Computed values

Compound, Symmetry, Case, Functional, Result, experimental value
cubic SiO2, Fd-3m, at 4.5 GPa, rev-vdW-DF2, calculated smallest direct gap 7.221 eV, "SiO2 (P42/mnm) at ambient pressure: optical gap = 8.75 eV (single crystal, 290 K, optical absorption threshold)"
rhombohedral PbZnI4, R-3m, -, PBE+D3(BJ), volume 36.0 Å³/atom, -